Simulation summary

compound  space group  method  result  measured
ScFe6Ge4  R-3m  r²SCAN  maximum local magnetic moment 2.71 μB; saturation magnetic polarisation Js 0.00 T; absolute DOS spin polarization at EF 0.00 %; energy by which FM order is favored over the best competing order -19.9 meV per magnetic atom  -
orthorhombic gadolinium manganite  -  r2SCAN+U  maximum local magnetic moment 6.85 μB; saturation magnetic polarisation Js 0.60 T; energy by which FM order is favored over the best competing order -11 meV per magnetic atom  -
MnTi3Se6  R-3, #148  r2SCAN+rVV10  maximum local magnetic moment 4.12 μB; saturation magnetic polarisation Js 0.17 T; energy by which FM order is favored over the best competing order 8 meV per magnetic atom  -
Ca2Fe7O11  C2/m, #12  HSE  maximum local magnetic moment 3.91 μB; saturation magnetic polarisation Js 0.00 T; energy by which FM order is favored over the best competing order -83 meV per magnetic atom  -
CaMo2O4  I-4m2  HSE  maximum local magnetic moment 1.45 μB; saturation magnetic polarisation Js 0.00 T  -
CaCu3Ge4O12  Im-3  r2SCAN+U+rVV10  maximum local magnetic moment 0.71 μB; saturation magnetic polarisation Js 0.19 T; energy by which FM order is favored over the best competing order 1 meV per magnetic atom  ordered moment 1.1 μB (polycrystal, for Cu, 5 K, SQUID saturation magnetization per Cu)
MgFe2O(PO4)2  Pnma  r2SCAN+U  maximum local magnetic moment 4.00 μB; saturation magnetic polarisation Js 0.00 T; energy by which FM order is favored over the best competing order -87 meV per magnetic atom  -
MnIr8  I4/mmm, #139  r²SCAN  maximum local magnetic moment 3.32 μB; saturation magnetic polarisation Js 0.11 T; absolute DOS spin polarization at EF 5 %; energy by which FM order is favored over the best competing order 187 meV per magnetic atom  -